Calculated properties

Ru2IrRhCo3 (Pm, #6); PET-OMat-S (machine-learned potential); isotropic shear modulus μ (Hill approximation) 130.9 GPa; VRH Young's modulus 326.7 GPa; highest Gamma-point phonon wavenumber of the calculated cell 257.9 1/cm; mixing energy relative to Ru2Rh2Co3 and Ru2Ir2Co3 in the R3m structure -2.834 meV/atom; Poisson's ratio (Hill) 0.248; polycrystalline longitudinal sound velocity 5.619 km s⁻¹
NaSrLaBr6 (P3, #143), neutral point defect Na_{i}, 27-atom supercell, elemental reference states; hybrid DFT (HSE06) (remark: doubtful: it includes the strain energy of another functional's geometry); defect formation enthalpy ΔHf 1.14 eV
IrIn2O6 (P4_2/mnm, #136); DFT (PBEsol) (remark: doubtful; without LO-TO splitting); ω_max(Γ) 744 1/cm
Co2Pt3Ni (P-3m1, #164), (0001) facet, thickness t = 12.9 Å; DFT (PBEsol); γ_surf 1.50 J m⁻²
Y2Pd2Al (P4/mbm); optB88-vdW (remark: doubtful: it includes the strain energy of another functional's geometry); formation energy from the elements -0.89 eV per atom
Sn6GaGe8C3 (P1, #1), distant dopant pair; DFT (r2SCAN); average DOS within approximately ±0.4 eV of the Fermi level 0.108 states/eV per atom
La2Y2O (P4/mmm), neutral Y-on-La antisite, 30-atom cell; HSE03; average DOS within approximately ±0.4 eV of the Fermi level 0.866 states/eV per atom
Y3Pt2AgIn3 (P-62m, #189), (10-10) facet, thickness t = 6.7 Å; hybrid DFT (HSE06); theoretical bandgap 0.00 eV
Ga3B2P3Sb2 (R3m), (11-20) surface, 3.8 Å film; vdW-DF2; electron affinity 4.23 eV
BaZnOS (Pca21), (110) surface, 10.2 Å film; hybrid DFT (HSE06); theoretical bandgap 3.14 eV; vs expt.: bulk BaZnOS (Cmcm): band gap 3.9 eV (powder, diffuse reflectance)
CrIrAl2 (Fm-3m), (110) surface, 4.2 Å film; DFT (r2SCAN); average DOS within approximately ±0.2 eV of the Fermi level 0.521 states/eV per atom; spin polarisation near the Fermi level -9.74 %; maximum local spin moment 3.862 μ_B
ZrRhGa (P-62m, #189), (10-10) facet, thickness t = 12.5 Å; DFT (r2SCAN); mean distance to the closest neighbouring atom 2.628 Å; extent of the slab's atomic coordinates along the surface normal 10.69 Å; shortest interatomic distance d_min 2.570 Å
MgMnBi2S4Cl2 (C2/m), neutral H interstitial, 30-atom cell, from the pure elements; r²SCAN+rVV10 (remark: not the ground state; doubtful: it includes the strain energy of another functional's geometry); defect formation enthalpy ΔHf 1.57 eV
2H-ScCuO2, point defect Nb_{Sc}, 1 of 8 replaced; hybrid DFT (HSE06) (remark: doubtful: it includes the strain energy of another functional's geometry); substitution energy 4.31 eV
Sc2MnPd9 (P4/mmm, #123), point defect Hf_{Sc}, 1 of 4 replaced; DFT (PBEsol); average DOS within approximately ±0.4 eV of the Fermi level 0.730 states/eV per atom; spin polarisation near the Fermi level 8.26 %; cell spin magnetic moment 8.021 μ_B; maximum local spin moment 3.819 μ_B
MgNi2Si2, (100)-oriented film, around 11 Å in thickness, indices relative to the ordered structure's axes, outermost Mg exchanged for In; mBEEF; average DOS within approximately ±0.2 eV of the Fermi level 0.413 states/eV per atom